Computed values

Ag2LaNdO4 [I-4m2] / PBEsol / V/N: 15.7 Å3/atom
ScBi2RuO6 [R3] / PBE / V/N: 13.4 Å3/atom
CdSnO2 [P4mm] / r2SCAN+rVV10 / V/N: 16.6 Å3/atom
In2Cu [Fm-3m], at 20 GPa, started as I4/mmm / PBE+D3(BJ) / V/N: 17.4 Å3/atom
ZrSi2N4 [Pm], ε_[100] = -2%, uniaxial / PBE / V/N: 12.3 Å3/atom
wurtzite InAs [P63mc] / PBEsol / V/N: 28.2 Å3/atom; vs experiment: InAs (F-43m): volume 27.79 Å³/atom (diffraction)
TaNb2C3 [Immm], +2% biaxial strain in the (001) plane / r2SCAN / V/N: 11.5 Å3/atom
ordered Mg0.5Zn0.5O [R3m], -1.5% biaxial strain parallel to (0001) / PBE / V/N: 12.0 Å3/atom